Computed values

DFT (r2SCAN) predicts that Nb5Rh in No. 65 has a states at the Fermi level of 0.78 per eV per atom.
DFT (r2SCAN) predicts that TaAuAl2 in No. 123 has a states at Fermi level with spin-orbit coupling of 0.34 per eV per atom.
r²SCAN+rVV10 predicts that C14H10BrNO2 in No. 2 has a theoretical band gap of 3.78 eV.
DFT (r2SCAN) predicts that NiIr4CuGa2 in No. 123 has an energy of formation of -0.20 eV per atom.
DFT (r2SCAN) gives Hf4AlAs in I422 (remark: metallic, and in good metals electrons carry most of the heat) an electronic thermal conductivity by Wiedemann Franz at 300 K of 23 W/(m K), a bulk over shear modulus of 1.51, a longitudinal sound speed of 4.67 km/s, a transverse sound speed of 2.77 km/s, a mean sound speed of 3.07 km/s, a Debye temperature of 340 K and a minimum lattice thermal conductivity of 0.79 W/(m K).
r²SCAN+U gives ZnGaVO4 in No. 12 a nearest neighbours (Zn–O) of 1.97 Å, a nearest neighbours (Ga–O) of 1.98 Å and a nearest neighbours (V–O) of 2.00 Å.
hybrid DFT (HSE06) predicts that lanthanum vanadate (LaVO4) in No. 14 has a theoretical least direct gap of 5.25 eV and a theoretical band gap with spin-orbit coupling of 5.15 eV. As measured, it has a band gap of 3.5 eV (monoclinic monazite, powder).
DFT (r2SCAN) gives Eu(SCN)2 in C2/c a distance to the next valence band of its spin of 0.00 eV and a distance to the valence top of the other spin of 2.99 eV.